Compound  Space group  System  Theory  Volume [Å³ per atom]  measured
Ti2W2IrCu3  I4mm  -  vdW-DF  15.1  -
tetragonal BaO₃Ti  -  -  vdW-DF-C09  12.7  volume 12.86 Å³/atom (diffraction)
HfS  P6₃mc, No. 186  -  PET-MAD-S 1.6 (machine-learned potential)  20.3  -
C₂TaW  P4/mmm, No. 123  -  r²SCAN  10.8  -
W5Mo2  Fmmm  +1.5% biaxial strain in the (100) plane  SevenNet-0 (machine-learned potential)  16.3  -
Bi₂Th  P4/nmm, No. 129  at 2 GPa  GGA-PBEsol  30.1  Bi2Th (P4/nmm) at ambient pressure: volume 31.27 Å³/atom (diffraction)
NbP₂Ta  Imm2, No. 44  -  GGA-PBE  15.9  -
rock salt NSc  Fm3̄m, No. 225  uniaxially strained by -0.8% along [110]  LDA  10.8  unstrained NSc (Fm-3m): volume 11.46 Å³/atom (diffraction)
Pb₂Se₅Sn₈Te₅  Cm, No. 8  under biaxial strain of -0.8% in the (001) plane  LDA  28.3  -
Ga₃InSe₄  P3m1, No. 156  -  PET-MAD-S 1.6+D3(BJ) (machine-learned potential)  25.5  -
Sb₂Zn₃  Pn3̄m, No. 224  -  GGA-PBE  26.2  -
CaPd5  P6/mmm  -  GGA-PBEsol  17.5  volume 16.15 Å³/atom (diffraction)
AlAs₆Ga₂In₃  P3m1, No. 156  -  GGA-PBEsol  25.5  -
AsIn₃NP  P3m1, No. 156  uniaxially strained by +1.5% along [0001]  PET-OMat-S (machine-learned potential)  23.9  -
Ga₂Hg₃Pt₃  Pm, No. 6  -  PET-OMat-S (machine-learned potential)  20.9  -
HgLa₄Se₈Sr  I4̄, No. 82  -  PET-MAD-S 1.6 (machine-learned potential)  27.2  -
Mo₃S₅TaTe₃  Pm, No. 6  -  PBE+D3(BJ)  20.0  -
GeIrRuSi  P4mm, No. 99  under biaxial strain of +1% in the (001) plane  r²SCAN  13.6  -
KLaSTe  R3m, No. 160  -  LDA  31.2  -
As₃In₄Sb  P3m1, No. 156  under biaxial strain of +1.6% in the (0001) plane  SevenNet-l3i5 (machine-learned potential)  31.8  -
NiPdPt₂Si₄  Pm, No. 6  -  BLYP  15.6  -
C₂Ge₈SiSn  Cm, No. 8  under biaxial strain of -1.6% in the (010) plane  GFN1-xTB (tight binding)  19.9  -
HfMo₂Si₈Ti  Pm, No. 6  -  GGA-PBEsol  14.5  -
Ag₂BaO₅Y  P4/mmm, No. 123  -  GGA-PBE  14.8  -
CrSi₆Zr₂  C222, No. 21  -  GGA-PBE  15.2  -
SbAs7  Pm  -  PBE+D3(BJ)  22.0  -
diamond-cubic Ge  Fd3̄m, No. 227  -  GFN1-xTB (tight binding)  24.4  volume 22.63 Å³/atom (298 K, diffraction)
Si₇Sn  R3, No. 146  -  PET-OMat-S (machine-learned potential)  19.9  -
3R-MoSe2  R3m  +1.5% biaxial strain in the (0001) plane  LDA  19.7  -
AlSi₂Y₂  Immm, No. 71  under biaxial strain of -0.75% in the (001) plane  PET-OMat-S (machine-learned potential)  20.2  unstrained AlSi2Y2 (Immm): volume 20.17 Å³/atom (diffraction)
BFeNi  Fmmm, No. 69  under biaxial strain of -3% in the (010) plane  MACE-MPA-0 (machine-learned potential)  8.6  -
ZrNbTi2O8  C222  -  PET-OMat-S (machine-learned potential)  13.0  -